Simulation summary

Q: What does HSE06 give for MgZn2As2 in P-3m1?
A: The clamped-ion dielectric permittivity ε(∞) is 12.1, the RI is 3.48, the optical birefringence is 0.001, the reflectance in the transparent region below the gap is 0.306 and the optical polarizability is 17.9 Å³ per formula unit.

Q: What does HSE06 give for vacancy-ordered double perovskite Cs2PtBr6 in Fm-3m?
A: The clamped-ion dielectric permittivity ε(∞) is 3.69, the RI is 1.92, the optical birefringence is 0.000, the reflectance in the transparent region below the gap is 0.099 and the optical polarizability is 33.5 Å³ per formula unit.
Experimentally, Cs2PtBr6 (Fm-3m) has a refractive index of 1.972 (powder, at 589 nm, grain immersion in white light).